Calculated properties

PET-MAD-S 1.6 (machine-learned potential) predicts that VZnGa2 in I-4m2 (-1.2% uniaxial strain along [001]) has an atomic volume of 14.0 Å³ per atom.
HSE06 predicts that ZrNbCN in Pmma ((001) biaxial strain, ε = +1%) has a theoretical electronic band gap of 0.00 eV.
r²SCAN+rVV10 gives HfPt<sub>2</sub>Se<sub>5</sub>Te in P3m1 ((0001) biaxial strain, ε = +0.75%) a cell parameter a of 3.787 Å, a cell length c of 17.00 Å, a density of 8.581 g/cc, a mean distance to the closest neighbouring atom of 2.593 Å, a smallest first-neighbour distance of hafnium of 2.654 Å and a longest Hf–X distance (X = first-shell neighbor) of 2.871 Å.
LDA predicts that PdAuAg<sub>2</sub>Sn<sub>6</sub> in P2 (+1.6% [100] uniaxial strain, lateral dimensions fixed) has a DOS within ~0.2 eV of E<sub>F</sub> of 0.406 states/eV per atom.
r2SCAN gives ordered AgAlS<sub>0.5</sub>Te<sub>1.5</sub> in Pc (P1 site ordering, fraction of unlike pairs = 42%) an E<sub>form</sub> of -0.53 eV/atom.
SCAN predicts that rhombohedral perovskite lanthanum aluminate has an atomic volume of 10.8 Å³ per atom. In the lab, it shows a volume of 11.05 Å³/atom (diffraction).
LDA gives CS2 in P42/mnm (remark: doubtful) an orientationally averaged effective hole mass (harmonic average) of 0.971 mₑ.
r2SCAN predicts that AgGe<sub>2</sub>P<sub>3</sub> in Cc has an E<sub>form</sub> of -0.01 eV/atom.
M06-SX predicts that Cd2GeSe4 in Ama2 (remark: doubtful: it includes the strain energy of another functional's geometry) has an energy per atom referenced to the I-42m atomic arrangement of 113.3 meV/atom.
HSE03 predicts that perovskite rubidium calcium hydride has an atomic volume of 18.6 Å³ per atom. In the lab, it shows a volume of 18.80 Å³/atom (diffraction).
r²SCAN+rVV10 gives ruthenium tetroxide in C2/c ((001) biaxial strain, ε = -1%) an atomic volume of 14.0 Å³ per atom.
PET-MAD-S 1.6 (machine-learned potential) gives Ru<sub>2</sub>Ni<sub>3</sub>Al<sub>3</sub>Si<sub>2</sub> in Amm2 ((001) biaxial strain, ε = +2%) an elastic strain energy of 10.30 meV/atom and a ⟨σ<sub>∥</sub>⟩ (tension positive) of 6.531 GPa.